DFT results

With MS-B86bl, we obtain for YSn3 (Cmcm) (external pressure of 2 GPa) a density of states within about 0.2 eV of the Fermi level of 0.376 states/eV per atom.
Calculations on KNi2Se2 (I4/mmm) (at the lattice parameters of KNi2S2) with SevenNet-l3i5 (machine-learned potential) yield an elastic constant C44 of 19.27 GPa, a Poisson's ratio (Hill average) of 0.388, a longitudinal speed of sound in a polycrystal of 3.207 km/s, a transverse speed of sound in a polycrystal of 1.372 km/s and an elastic Debye temperature of 174.6 K. Experiment gives unstrained KNi2Se2 (ThCr2Si2-type tetragonal, I4/mmm) a Debye temperature of 211 K (powder, calorimetric, specific heat).